First-principles data

Within r2SCAN meta-GGA, CuAl (space group P4/mmm, No. 123) is found to have a volume per atom of 13.0 Å³/atom. Measurements on CuAl (C2/m) find a volume of 14.03 Å³/atom (diffraction).